Q: What does DFT (PBEsol) give for tetragonal niobium(IV) oxide (NbO2) [I41/amd, no. 141] (ε_biax = +1.5% in the (001) plane)?
A: The lattice constant a is 4.062 Å, the lattice constant c is 8.667 Å, the density is 5.801 g/cm³, the mean distance to the nearest neighbour is 2.031 Å, the shortest distance from Nb to its first shell of neighbours is 2.031 Å and the longest distance from Nb to its first shell of neighbours is 2.125 Å.
In the lab, unstrained NbO2 (tetragonal, I41/a) shows a density of 5.9 g/cm³ (theoretical density).

Task: estimate the DFT (PBEsol) result for tetragonal silver lithium fluoride Ag2Li3F5 [I4/mmm, no. 139] (under 3 GPa).
Answer: lattice constant a 2.895 Å, lattice constant c 23.80 Å, density 5.518 g/cm³, mean distance to the nearest neighbour 2.018 Å, shortest distance from Ag to its first shell of neighbours 2.320 Å and longest distance from Ag to its first shell of neighbours 2.320 Å

Q: What does DFT (PBEsol) give for hexagonal hafnium zirconium nitride HfZr2N3 [P-6m2, no. 187] (ε_biax = +0.5% in the (0001) plane)?
A: The lattice constant a is 3.163 Å, the lattice constant c is 16.23 Å, the density is 9.514 g/cm³, the mean distance to the nearest neighbour is 2.269 Å, the shortest distance from Hf to its first shell of neighbours is 2.263 Å and the longest distance from Hf to its first shell of neighbours is 2.266 Å.

Task: estimate the DFT (PBEsol) result for α-aluminium (-1% [111] uniaxial strain).
Answer: lattice constant a 4.009 Å, density 2.781 g/cm³, mean distance to the nearest neighbour 2.823 Å, shortest distance from Al to its first shell of neighbours 2.823 Å, longest distance from Al to its first shell of neighbours 2.847 Å and mean transverse strain 0.301 %
In the lab, unstrained Al (Fm-3m) shows a density of 2702 kg/m³, or 2.702 g/cm³ (300 K). In the lab, unstrained Al (fcc, Fm-3m) shows a = 4.04 Å (298 K).

Q: What does DFT (PBEsol) give for V3TaNb2C6 [P-6]?
A: The lattice constant a is 5.143 Å, the lattice constant c is 5.793 Å, the density is 7.403 g/cm³ and the mean distance to the nearest neighbour is 2.039 Å.

Q: What does PBE+U give for triclinic strontium vanadium chromium oxide Sr5V2Cr3O14 [P1, no. 1]?
A: The lattice constant a is 5.689 Å, the lattice constant b is 5.698 Å and the lattice constant c is 11.75 Å.

Q: What does DFT (PBEsol) give for rhombohedral intermetallic Ti3NbCo8 [R3m, no. 160] (ε_biax = -3% in the (11-20) plane)?
A: The lattice constant a is 4.580 Å, the lattice constant c is 22.13 Å, the density is 8.550 g/cm³, the mean distance to the nearest neighbour is 2.390 Å, the shortest distance from Nb to its first shell of neighbours is 2.656 Å and the longest distance from Nb to its first shell of neighbours is 2.880 Å.

Task: estimate the DFT (PBEsol) result for tetragonal ZrNb2CN2 [I4/mmm, no. 139] (ε_biax = -1.5% in the (110) plane).
Answer: lattice constant a 3.156 Å, lattice constant c 13.12 Å, density 8.057 g/cm³, mean distance to the nearest neighbour 2.169 Å, shortest distance from N to its first shell of neighbours 2.193 Å and longest distance from N to its first shell of neighbours 2.257 Å

Q: What does DFT (r2SCAN) give for tetragonal lutetium orthoniobate (LuNbO4) [P-4m2, no. 115] (under 8 GPa)?
A: The lattice constant a is 3.516 Å, the lattice constant c is 5.234 Å, the density is 8.517 g/cm³, the mean distance to the nearest neighbour is 2.065 Å, the shortest distance from Nb to its first shell of neighbours is 2.002 Å and the longest distance from Nb to its first shell of neighbours is 2.002 Å.

Q: What does PBE+U give for rhombohedral barium vanadium oxide Ba4VO6 [R-3c, no. 167]?
A: The lattice constant a is 10.31 Å and the lattice constant c is 12.64 Å.

Task: estimate the r2SCAN+rVV10 result for rhombohedral rhenium(VI) chloride (ReCl6) [R-3, no. 148] (-1% [0001] uniaxial strain).
Answer: lattice constant a 5.941 Å, lattice constant c 16.08 Å, density 4.043 g/cm³, mean distance to the nearest neighbour 2.283 Å, shortest distance from Cl to its first shell of neighbours 2.283 Å and longest distance from Cl to its first shell of neighbours 2.283 Å

Task: estimate the DFT (PBE) result for trigonal ordered W0.5Mo0.5N [P3m1, no. 156] (ε_biax = -1% in the (0001) plane).
Answer: lattice constant a 2.833 Å, lattice constant c 11.59 Å, density 12.70 g/cm³, mean distance to the nearest neighbour 2.158 Å, shortest distance from N to its first shell of neighbours 2.131 Å and longest distance from N to its first shell of neighbours 2.250 Å

Task: estimate the DFT (PBEsol) result for trigonal FeNiSbI [P3m1, no. 156].
Answer: lattice constant a 3.930 Å, lattice constant c 5.311 Å, density 8.489 g/cm³ and mean distance to the nearest neighbour 2.567 Å

Q: What does DFT (PBE) give for rhombohedral chromium sesquioxide (Cr2O3) [R-3c, no. 167] (under 5 GPa)?
A: The lattice constant a is 4.899 Å, the lattice constant c is 13.75 Å, the density is 5.298 g/cm³, the mean distance to the nearest neighbour is 1.952 Å, the shortest distance from O to its first shell of neighbours is 1.952 Å and the longest distance from O to its first shell of neighbours is 2.014 Å.
Experiment gives Cr2O3 (R-3c) at ambient pressure a = 4.96, c = 13.589 Å (diffraction) and a density of 5.21 g/cm³ (specific gravity).

Q: What does DFT (PBEsol) give for Fe3NiB4 [Pmn21] (+0.75% biaxial strain in the (100) plane)?
A: The lattice constant a is 2.923 Å, the lattice constant b is 10.69 Å, the lattice constant c is 3.978 Å, the density is 7.199 g/cm³, the mean distance to the nearest neighbour is 1.946 Å and the shortest distance from B to its first shell of neighbours is 1.781 Å.

Q: What does DFT (PBEsol) give for orthorhombic Sr3Ca3Au2ZnHg [Amm2, no. 38] (ε_biax = -2.4% in the (001) plane)?
A: The lattice constant a is 4.241 Å, the lattice constant b is 11.47 Å, the lattice constant c is 12.04 Å, the density is 5.914 g/cm³, the mean distance to the nearest neighbour is 3.119 Å and the shortest distance from Au to its first shell of neighbours is 2.936 Å.

Q: What does DFT (PBEsol) give for BaCaNI [Pmm2]?
A: The lattice constant a is 3.958 Å, the lattice constant b is 4.202 Å, the lattice constant c is 7.805 Å, the density is 4.072 g/cm³ and the mean distance to the nearest neighbour is 2.576 Å.

Q: What does r2SCAN+rVV10 give for SnO [Pmn21] (-2% biaxial strain in the (010) plane)?
A: The lattice constant a is 3.237 Å, the lattice constant b is 5.800 Å, the lattice constant c is 3.920 Å, the density is 6.079 g/cm³, the mean distance to the nearest neighbour is 2.121 Å and the shortest distance from Sn to its first shell of neighbours is 2.121 Å.
Experiment gives unstrained SnO (P4/nmm) a density of 6.45 g/cm³ (given as specific gravity).

Task: estimate the PBE+D3(BJ) result for trigonal W2Mo2S5Se3 [P3m1, no. 156].
Answer: lattice constant a 3.196 Å, lattice constant c 24.74 Å, density 7.260 g/cm³ and mean distance to the nearest neighbour 2.447 Å

Q: What does DFT (PBEsol) give for trigonal intermetallic MnFe2 [P-3m1, no. 164] (ε_biax = -3% in the (0001) plane)?
A: The lattice constant a is 3.808 Å, the lattice constant c is 4.903 Å, the density is 8.987 g/cm³, the mean distance to the nearest neighbour is 2.341 Å, the shortest distance from Mn to its first shell of neighbours is 2.338 Å and the longest distance from Mn to its first shell of neighbours is 2.471 Å.

Q: What does DFT (PBEsol) give for trigonal ordered AlP0.5As0.5 [P3m1, no. 156]?
A: The lattice constant a is 3.931 Å, the lattice constant c is 6.459 Å, the density is 3.071 g/cm³ and the mean distance to the nearest neighbour is 2.394 Å.

Q: What does DFT (PBEsol) give for trigonal InGaBP3 [P3m1, no. 156]?
A: The lattice constant a is 3.725 Å, the lattice constant c is 9.371 Å, the density is 4.250 g/cm³ and the mean distance to the nearest neighbour is 2.196 Å.

Task: estimate the DFT (PBE) result for orthorhombic BaNiOSe [Cmcm, no. 63] (-0.5% [100] uniaxial strain).
Answer: lattice constant a 4.084 Å, lattice constant b 12.87 Å, lattice constant c 6.231 Å, density 5.900 g/cm³, mean distance to the nearest neighbour 2.283 Å and shortest distance from Se to its first shell of neighbours 2.346 Å

Task: estimate the DFT (PBEsol) result for Pb2ZrTiO6 [P4mm] (+2.4% biaxial strain in the (110) plane).
Answer: lattice constant a 4.010 Å, lattice constant c 8.629 Å, density 7.780 g/cm³, mean distance to the nearest neighbour 2.066 Å, shortest distance from Zr to its first shell of neighbours 1.958 Å and longest distance from Zr to its first shell of neighbours 2.068 Å

Q: What does DFT (PBE) give for rhombohedral Zr2Co2PSb [R3m, no. 160] (under 1.5 GPa)?
A: The lattice constant a is 4.156 Å, the lattice constant c is 20.49 Å, the density is 7.363 g/cm³, the mean distance to the nearest neighbour is 2.456 Å, the shortest distance from Sb to its first shell of neighbours is 2.584 Å and the longest distance from Sb to its first shell of neighbours is 2.619 Å.

Task: estimate the DFT (PBEsol) result for tetragonal strontium iron zirconium oxide SrFe2ZrO6 [P4/mmm, no. 123] (under 8 GPa).
Answer: lattice constant a 3.653 Å, lattice constant c 7.350 Å, density 6.545 g/cm³, mean distance to the nearest neighbour 1.971 Å, shortest distance from Zr to its first shell of neighbours 2.393 Å and longest distance from Zr to its first shell of neighbours 2.583 Å

Q: What does DFT (PBEsol) give for an isolated sheet of tin platinum sulfide SnPtS4?
A: The lattice constant a is 3.593 Å, the lattice constant b is 6.207 Å, the mean distance to the nearest neighbour is 2.411 Å, the height between the outermost atoms is 2.797 Å, the shortest distance from Pt to its first shell of neighbours is 2.380 Å and the longest distance from Pt to its first shell of neighbours is 2.385 Å.

Q: What does DFT-LDA give for FeNiB2 [Amm2] (+2.4% uniaxial strain along [010])?
A: The lattice constant a is 2.969 Å, the lattice constant b is 2.874 Å, the lattice constant c is 7.147 Å, the density is 7.416 g/cm³, the mean distance to the nearest neighbour is 1.928 Å and the shortest distance from B to its first shell of neighbours is 1.808 Å.

Q: What does DFT (PBEsol) give for baddeleyite-type titanium(IV) oxide (under 4 GPa)?
A: The lattice constant a is 4.742 Å, the lattice constant b is 4.846 Å, the lattice constant c is 4.956 Å, the density is 4.728 g/cm³, the mean distance to the nearest neighbour is 1.907 Å and the shortest distance from Ti to its first shell of neighbours is 1.865 Å.
In experiments on TiO2 (akaogiite, P21/c) at ambient pressure, the density is 4.72 g/cm³.

Q: What does DFT (PBEsol) give for orthorhombic intermetallic PdNi6In5 [Imm2, no. 44]?
A: The lattice constant a is 5.112 Å, the lattice constant b is 8.634 Å, the lattice constant c is 8.881 Å, the density is 8.749 g/cm³, the mean distance to the nearest neighbour is 2.555 Å and the shortest distance from Ni to its first shell of neighbours is 2.526 Å.

Q: What does DFT (r2SCAN) give for orthorhombic tin lead germanide SnPbGe2 [Pmn21, no. 31] (ε_biax = -3% in the (001) plane)?
A: The lattice constant a is 4.271 Å, the lattice constant b is 8.555 Å, the lattice constant c is 6.412 Å, the density is 6.679 g/cm³, the mean distance to the nearest neighbour is 2.650 Å and the shortest distance from Pb to its first shell of neighbours is 2.703 Å.

Task: estimate the DFT (PBE) result for monoclinic platinum palladium silicide Pt3PdSi4 [Pm, no. 6] (-1% [100] uniaxial strain).
Answer: lattice constant a 5.591 Å, lattice constant b 3.607 Å, lattice constant c 6.044 Å, density 10.95 g/cm³, mean distance to the nearest neighbour 2.438 Å and shortest distance from Si to its first shell of neighbours 2.428 Å